DFT results

DFT-LDA predicts that HfVO4 in I-4m2 (started as F222) has a density of states within about 0.2 eV of the Fermi level of 0.536 states/eV per atom, a spin polarisation near the Fermi level of 88.69 %, a largest spin moment on one atom of 0.872 μB and an energy relative to the I-4m2 structure of 0.03 meV/atom. MACE-MPA-0 (machine-learned potential) predicts that YPbPSe in P4/mmm, #123 has a formation energy of -0.96 eV per atom. GGA-PBE predicts that VAl3O6 in R3 (+1% biaxial strain in the (0001) plane) has a lattice constant a of 4.937 Å, a lattice constant c of 13.22 Å, a density of 4.069 g/cm³, a mean distance to the nearest neighbour of 1.898 Å, a shortest distance from O to its first shell of neighbours of 1.869 Å and a longest distance from O to its first shell of neighbours of 2.085 Å. r²SCAN predicts that TiNi2Au in Fm-3m, #225 has a density of states within about 0.2 eV of the Fermi level of 0.943 states/eV per atom and a mean Fermi velocity of 3.391 10⁵ m/s. HSEsol gives Mg4SnN4 in P-43m, #215 a computed band gap of 1.83 eV. GGA-PBEsol gives alpha-PbO2-type tin dioxide (remark: doubtful: it includes the strain energy of another functional's geometry) a formation energy of -1.76 eV per atom. When SnO2 (rutile, P42/mnm) is measured, the formation enthalpy is -138.8 kcal/mol, or -2.006 eV/atom. GGA-PBE gives face-centered cubic ruthenium an elastic constant C44 of 251.5 GPa, a Poisson's ratio (Hill average) of 0.241, a longitudinal speed of sound in a polycrystal of 6.811 km/s, a transverse speed of sound in a polycrystal of 3.976 km/s and an elastic Debye temperature of 546.9 K. Measurements on Ru (P63/mmc) find a transverse speed of sound of 3668 m/s (polycrystal, 293 K). Measurements on Ru (hcp, P63/mmc) find a Poisson's ratio of 0.25 (298 K, annealed) and a longitudinal speed of sound of 6530 m/s (293 K). Measurements on Ru (hexagonal, P63/mmc) find a Debye temperature of 600 K. r²SCAN gives ruthenium diboride (RuB2) in Pmmn, #59 a volume of 9.0 Å³ per atom. As measured, it has a volume of 8.97 Å³/atom (diffraction). HSE predicts that YGaO3 in R3c has a computed band gap of 5.08 eV. PBEsol+D3 predicts that Al6PAs3Sb2 in Pmm2, #25 has a computed smallest direct gap of 0.801 eV. DFT-LDA predicts that PdAl4 in Ccce, #68 has a computed band gap of 0.00 eV. GGA-PBEsol predicts that In3SbBi2 in Pmm2, #25 (+1% biaxial strain parallel to (001)) has a lattice constant a of 4.852 Å, a lattice constant b of 14.85 Å, a lattice constant c of 4.816 Å, a density of 8.465 g/cm³, a mean distance to the nearest neighbour of 3.063 Å and a shortest distance from Sb to its first shell of neighbours of 3.034 Å.